Computed values

vdW-DF predicts that AsBiBrNa in R3m has a theoretical smallest direct gap of 1.150 eV. PBE+D3(BJ) predicts that a neutral In vacancy (site 2 of 3) in InGaN2 in P3m1 (36-atom cell, from the pure elements) (remark: doubtful: it includes the strain energy of another functional's geometry) has a formation energy of 5.82 eV. ADP (force field) gives Ni a volume of 10.9 Å³/atom. Experimentally, it has a volume of 10.94 Å³/atom (293 K, diffraction). PBE+D3(BJ) predicts that a neutral Hf vacancy (next to 1 S and 5 Se) in Hf3SSe5 in Cm (27-atom cell, from the pure elements) has a formation energy of 7.13 eV. PBEsol gives Ga substituting for Al in IrCuAl4 in I422 (1 in 16) a substitution energy of 0.28 eV. PBEsol0 gives Ga<sub>2</sub>O<sub>8</sub>Sc<sub>2</sub>Si in C2/m a theoretical band gap of 5.87 eV. r2SCAN predicts that AlNiRuTi in P4mm has a density of states within about 0.2 eV of the Fermi level of 0.324 states/eV per atom and a mean Fermi velocity of 4.185 10⁵ m/s. PBEsol gives the (001) surface of tetragonal WSi2 in I4/mmm (3.9 Å film) a surface energy of 2.69 J/m2. PBE predicts that Pb at the In position (site 2 of 4) in AlIn<sub>4</sub>P<sub>5</sub> in Cm (1/12 substitution) (remark: doubtful: it includes the strain energy of another functional's geometry) has a substitution energy of 1.52 eV. PET-OMat-S (machine-learned potential) gives a neutral vacancy on the Te sublattice (next to 2 In and 4 Li) in InLiTe<sub>2</sub> in P4/mmm (vs. pure elements, 32 atoms/cell) a formation energy of -0.16 eV. PBEsol+D3(BJ) predicts that AlCs<sub>2</sub>H<sub>6</sub>Na in Fm-3m has a volume of 14.4 Å³/atom. PET-OMat-S (machine-learned potential) gives C at the N position in gamma-Ge<sub>3</sub>N<sub>4</sub> in Fd-3m (1/16 substitution) a substitution energy of 2.89 eV. PBEsol gives a sheet of BiSbTe3 (under +0.8% of biaxial strain in its plane) an electron affinity of 4.52 eV. r2SCAN predicts that the neutral Ar interstitial in SSe<sub>2</sub>TeZn<sub>4</sub> in I-42m (vs. pure elements, 32 atoms/cell) has a formation energy of 3.90 eV. PBE+D3(BJ) gives SnSiO4 in P21 (remark: doubtful) a hole mass (harmonic mean over directions) of 4.499 m_e. PET-OMat-S (machine-learned potential) gives Nb₃MoCN₂(100) surface in I4mm (film thickness 4.4 Å) a surface energy of 1.37 J/m2. SevenNet-0 (machine-learned potential) predicts that chalcopyrite CdSiAs2 in I-42d has a bulk modulus of 58 GPa. PBE+D3(BJ) predicts that a neutral vacancy on the O sublattice in cuprite Cu<sub>2</sub>O (24 atoms/cell) has a theoretical widest gap near the Fermi level of 0.983 eV and a theoretical gap between filled and empty levels of 0.983 eV. Measurements on undoped Cu2O (cuprite, Pn-3m) find a band gap of 2.1 eV. r2SCAN gives W3Ge2Si4 in I4/mmm a density of states within about 0.4 eV of the Fermi level of 0.152 states/eV per atom. HSE06@PBE gives a two-dimensional (2D) nanosheet of Pt<sub>4</sub>S<sub>3</sub>Se<sub>5</sub> a theoretical band gap of 2.06 eV. HSE06@PBE gives Mg2Hg2SeS3 in Fmm2 a theoretical band gap of 1.88 eV. PBE predicts that Pd has a lattice constant a of 3.939 Å. Experiment gives Pd (Fm-3m) a = 3.88 Å. vdW-DF gives a two-dimensional (2D) nanosheet of Hf<sub>2</sub>Se<sub>6</sub>V in C2/m (N = 2 layers) a net magnetic moment of 0.13 μB/atom. RPBE gives a (10-10)-oriented surface of Ca<sub>2</sub>F<sub>6</sub>Pb in P-3m1 (thickness t = 10.4 Å) (remark: doubtful: it includes the strain energy of another functional's geometry) a surface energy of 0.57 J/m2. revPBE+D3(BJ) predicts that SSe<sub>2</sub> in C2 has an energy of mixing from Se and S in the P3221 structure of 24.96 meV/atom. PET-OMat-S (machine-learned potential) predicts that a (11-20)-oriented surface of AlAsInSb in R3m (thickness t = 4.3 Å) has a surface energy of 0.33 J/m2. PBEsol predicts that a two-dimensional (2D) nanosheet of As<sub>3</sub>SbSe<sub>3</sub>Te<sub>3</sub> has a mean electron effective mass of 0.10 m_e. HSE06@PBE predicts that a two-dimensional (2D) nanosheet of 2H-SSeW (N = 2 layers) (remark: doubtful) has an electron affinity of 4.36 eV. PBEsol+U predicts that a (010)-oriented surface of CdSe<sub>2</sub>Zn in Pmc2<sub>1</sub> (thickness t = 21.6 Å) has an electron affinity of 4.51 eV. PBE predicts that SnGe3Si8 in P3m1 has a lattice constant a of 3.986 Å and a lattice constant c of 19.58 Å. HSE06 predicts that Pb<sub>2</sub>SSe in R-3m has a theoretical widest gap near the Fermi level of 0.730 eV and a theoretical gap between filled and empty levels of 0.730 eV. Measurements on PbS0.5Se0.5 (alloy, Fm-3m) find a band gap of 0.33 eV (300 K). vdW-DF2 gives a two-dimensional (2D) nanosheet of Al<sub>3</sub>GaSe<sub>2</sub>Te<sub>2</sub> (remark: doubtful: it includes the strain energy of another functional's geometry) an energy of mixing from Al2TeSe and Ga2TeSe as such sheets of 8.541 meV/atom.